Relaxed structures from a DFT study of interstitial Ag in ZnTe (F-43m)

They can include metastable forms and reference structures, such as a clean host or a free molecule. Learned potentials proposed many of the starting structures, and made any amorphous part.

A periodic cell (AgTe27Zn27, charge -3), relaxed in DD-RSH-CAM:
55
Lattice="9.1221 0 -9.1221 0 9.1221 -9.1221 9.1221 9.1221 0" pbc="T T T"
Te 13.842 13.745 -16.86
Te 16.754 16.772 -16.758
Te 10.679 10.758 -16.688
Zn 12.151 9.152 -15.221
Zn 12.353 15.132 -15.022
Te 16.878 13.68 -13.798
Te 10.653 7.635 -13.689
Te 13.711 10.559 -13.662
Te 7.65 10.653 -13.677
Ag 13.619 13.343 -13.743
Te 13.703 17.007 -13.662
Te 10.515 13.738 -13.529
Zn 14.97 15.026 -12.394
Zn 12.159 6.109 -12.171
Zn 6.065 12.121 -12.174
Zn 9.029 9.021 -12.143
Zn 15.243 9.149 -12.126
Zn 12.037 12.099 -12.051
Te 7.502 7.418 -10.743
Te 13.671 7.659 -10.657
Te 10.656 4.583 -10.631
Te 10.566 10.506 -10.589
Te 4.566 10.649 -10.589
Te 16.741 10.725 -10.63
Te 7.596 13.638 -10.649
Te 10.606 16.768 -10.619
Te 13.566 13.673 -10.49
Zn 6.105 9.021 -9.212
Zn 9.153 0.102 -9.095
Zn 6.047 3.085 -9.098
Zn 12.23 3.121 -9.111
Zn 2.975 6.117 -9.065
Zn 9.116 6.129 -9.123
Zn 12.125 9.063 -9.052
Zn 9.111 12.128 -9.133
Te 7.656 10.509 -7.674
Te 7.61 4.578 -7.588
Te 4.556 7.63 -7.595
Te 13.674 10.644 -7.616
Te 10.639 13.649 -7.609
Te 10.723 7.471 -7.514
Zn 6.195 12.113 -6.209
Zn 6.125 0.08 -6.117
Zn 0.066 6.119 -6.146
Zn 6.072 6.106 -6.085
Zn 9.189 9.066 -6.111
Zn 12.164 12.161 -6.084
Zn 9.131 3.119 -6.013
Te 4.566 4.562 -4.555
Te 7.587 7.652 -4.571
Te 10.632 10.648 -4.569
Zn 0.029 3.091 -3.077
Zn 3.003 0.08 -2.997
Zn 9 6.129 -2.99
Zn 6.14 6.14 -0.126

A periodic cell (AgTe27Zn27, charge -2, net moment 1 μB), relaxed in DD-RSH-CAM:
55
Lattice="9.1221 0 -9.1221 0 9.1221 -9.1221 9.1221 9.1221 0" pbc="T T T"
Te 13.794 13.711 -16.848
Te 10.657 10.707 -16.71
Te 16.744 16.76 -16.733
Zn 12.154 9.142 -15.215
Zn 12.294 15.14 -15.082
Te 16.875 13.675 -13.784
Te 10.652 7.634 -13.678
Te 13.699 10.566 -13.668
Te 7.63 10.654 -13.674
Ag 13.625 13.407 -13.728
Te 13.676 16.953 -13.691
Te 10.526 13.704 -13.575
Zn 15.005 15.051 -12.359
Zn 12.165 6.109 -12.158
Zn 6.084 12.158 -12.159
Zn 9.04 9.048 -12.144
Zn 15.235 9.136 -12.133
Zn 12.062 12.108 -12.053
Te 7.499 7.451 -10.745
Te 10.648 4.579 -10.634
Te 13.679 7.642 -10.643
Te 10.569 10.529 -10.591
Te 4.572 10.653 -10.611
Te 16.734 10.705 -10.638
Te 7.609 13.665 -10.64
Te 10.636 16.759 -10.627
Te 13.58 13.672 -10.491
Zn 6.105 9.05 -9.2
Zn 9.133 0.057 -9.115
Zn 6.056 3.073 -9.098
Zn 12.201 3.088 -9.123
Zn 2.997 6.118 -9.053
Zn 9.102 6.125 -9.139
Zn 12.136 9.081 -9.063
Zn 9.121 12.149 -9.119
Te 7.649 10.536 -7.665
Te 7.609 4.575 -7.597
Te 4.569 7.633 -7.593
Te 13.675 10.645 -7.616
Te 10.648 13.661 -7.598
Te 10.691 7.499 -7.549
Zn 6.183 12.122 -6.177
Zn 6.108 0.076 -6.102
Zn 3.052 3.044 -6.076
Zn 0.072 6.115 -6.125
Zn 6.088 6.108 -6.08
Zn 9.179 9.085 -6.104
Zn 9.12 3.086 -6.044
Te 4.569 4.571 -4.554
Te 7.603 7.639 -4.563
Te 10.633 10.649 -4.57
Zn 0.03 3.078 -3.069
Zn 3.022 0.078 -3.016
Zn 9.052 6.122 -2.996
Zn 6.132 6.127 -0.078

A periodic cell (AgTe27Zn27, net moment 1 μB), relaxed in DD-RSH-CAM with forces of up to 0.12 eV/Å left:
55
Lattice="9.1221 0 -9.1221 0 9.1221 -9.1221 9.1221 9.1221 0" pbc="T T T"
Te 10.648 10.635 -16.721
Te 13.696 13.629 -16.733
Te 16.79 16.706 -16.742
Zn 6.097 9.137 -15.183
Zn 12.164 9.122 -15.2
Zn 12.154 15.198 -15.189
Te 10.64 7.598 -13.678
Te 7.611 10.649 -13.699
Te 13.682 10.636 -13.682
Te 10.633 13.675 -13.688
Te 16.722 13.674 -13.678
Te 13.672 16.724 -13.61
Zn 9.122 3.042 -12.155
Zn 9.11 9.116 -12.174
Zn 12.18 12.185 -12.177
Zn 6.088 6.072 -12.142
Zn 3.025 9.133 -12.129
Te 13.689 7.593 -10.7
Te 10.621 10.67 -10.685
Te 7.647 13.646 -10.701
Te 10.641 4.553 -10.633
Te 7.604 7.602 -10.644
Te 4.565 10.642 -10.641
Te 16.725 10.637 -10.635
Te 13.683 13.682 -10.638
Te 10.648 16.718 -10.631
Zn 12.109 9.178 -9.17
Zn 6.152 15.136 -9.187
Zn 6.093 3.065 -9.13
Zn 3.043 6.083 -9.114
Zn 9.106 6.075 -9.125
Zn 0.026 9.132 -9.131
Zn 6.077 9.12 -9.118
Zn 3.036 12.146 -9.125
Zn 9.125 12.164 -9.109
Ag 13.7 7.601 -7.66
Te 7.597 4.563 -7.6
Te 4.56 7.597 -7.598
Te 10.58 7.611 -7.6
Te 7.6 10.64 -7.606
Te 13.671 10.713 -7.608
Te 10.641 13.677 -7.601
Zn 9.128 3.048 -6.1
Zn 3.021 3.062 -6.06
Zn 0.017 6.066 -6.066
Zn 6.077 6.082 -6.077
Zn 9.092 9.136 -6.062
Zn 6.091 12.143 -6.069
Te 4.559 4.555 -4.557
Te 7.592 7.597 -4.562
Te 10.635 10.635 -4.552
Zn 6.07 3.027 -3.054
Zn 9.144 6.104 -3.057
Zn 6.097 9.137 -3.054
Zn 3.025 6.065 -3.049

A periodic cell (AgTe27Zn27, atomic moments summing to 0.5 μB), relaxed in r2SCAN+rVV10:
55
Lattice="9.1221 0 -9.1221 0 9.1221 -9.1221 9.1221 9.1221 0" pbc="T T T"
Te 13.683 13.674 -16.809
Te 10.638 10.621 -16.73
Te 16.724 16.705 -16.728
Te 10.643 7.598 -13.679
Te 7.603 10.64 -13.688
Te 13.682 10.565 -13.684
Te 10.568 13.672 -13.687
Te 16.812 13.67 -13.689
Ag 13.669 13.762 -13.671
Te 13.678 16.816 -13.686
Zn 12.165 6.087 -12.162
Zn 9.129 9.138 -12.175
Zn 6.115 6.109 -12.136
Zn 12.155 12.148 -12.146
Te 10.638 4.562 -10.64
Te 7.608 7.612 -10.637
Te 13.676 7.598 -10.643
Te 4.558 10.64 -10.64
Te 10.629 10.634 -10.634
Te 16.724 10.623 -10.642
Te 7.603 13.672 -10.647
Te 13.68 13.673 -10.556
Te 10.646 16.704 -10.649
Zn 6.101 3.026 -9.102
Zn 3.029 6.097 -9.089
Zn 9.121 6.084 -9.122
Zn 6.07 9.137 -9.115
Zn 12.176 9.143 -9.128
Zn 9.117 12.173 -9.112
Zn 9.123 18.232 -9.127
Te 7.603 4.559 -7.605
Te 4.567 7.6 -7.6
Te 10.627 7.62 -7.617
Te 7.603 10.63 -7.606
Te 13.689 10.639 -7.603
Te 10.646 13.674 -7.601
Zn 6.104 0.029 -6.101
Zn 3.044 3.045 -6.078
Zn 9.105 3.026 -6.101
Zn 0.037 6.094 -6.095
Zn 6.082 6.088 -6.079
Zn 12.133 6.121 -6.123
Zn 3.031 9.103 -6.091
Zn 9.115 9.142 -6.068
Zn 6.084 12.164 -6.083
Te 4.56 4.555 -4.562
Te 7.601 7.599 -4.567
Te 10.64 10.64 -4.557
Zn 3.021 0.034 -3.02
Zn 0.021 3.024 -3.019
Zn 6.08 3.046 -3.041
Zn 9.095 6.093 -3.032
Zn 6.091 9.099 -3.031
Zn 3.019 3.025 -0.018
Zn 6.096 6.093 -0.035

A periodic cell (AgTe27Zn27, atomic moments summing to 0.5 μB), relaxed in r2SCAN+rVV10:
55
Lattice="9.1221 0 -9.1221 0 9.1221 -9.1221 9.1221 9.1221 0" pbc="T T T"
Te 10.642 10.637 -16.718
Te 13.705 13.613 -16.729
Te 16.806 16.695 -16.731
Zn 12.164 9.125 -15.195
Te 10.638 7.602 -13.677
Te 7.592 10.632 -13.71
Te 13.682 10.638 -13.679
Te 10.643 13.687 -13.697
Te 16.722 13.678 -13.669
Te 13.671 16.725 -13.589
Zn 9.103 9.12 -12.18
Zn 12.177 12.188 -12.179
Zn 9.12 3.043 -12.146
Zn 6.086 6.074 -12.127
Zn 3.024 9.135 -12.115
Te 13.681 7.589 -10.725
Te 10.622 10.662 -10.684
Te 7.638 13.649 -10.7
Te 10.637 4.55 -10.623
Te 7.607 7.607 -10.642
Te 4.567 10.645 -10.64
Te 16.725 10.637 -10.629
Te 13.68 13.676 -10.635
Te 10.641 16.718 -10.63
Zn 12.107 9.18 -9.16
Zn 6.15 15.139 -9.178
Zn 6.089 3.068 -9.123
Zn 3.04 6.084 -9.112
Zn 9.1 6.079 -9.118
Zn 0.025 9.13 -9.125
Zn 6.08 9.127 -9.112
Zn 3.037 12.143 -9.119
Zn 9.124 12.165 -9.119
Ag 13.706 7.608 -7.721
Te 7.597 4.559 -7.596
Te 4.559 7.597 -7.597
Te 10.564 7.621 -7.597
Te 7.605 10.645 -7.603
Te 13.656 10.729 -7.6
Te 10.639 13.673 -7.607
Zn 9.125 3.048 -6.087
Zn 3.012 3.076 -6.051
Zn 0.027 6.057 -6.057
Zn 6.077 6.087 -6.073
Zn 12.179 6.104 -6.084
Zn 9.092 9.148 -6.051
Zn 15.187 9.114 -6.076
Zn 6.101 12.144 -6.058
Te 4.562 4.556 -4.556
Te 7.596 7.599 -4.56
Te 10.641 10.637 -4.544
Zn 6.071 3.025 -3.06
Zn 3.013 6.055 -3.054
Zn 9.144 6.106 -3.058
Zn 6.102 9.143 -3.056
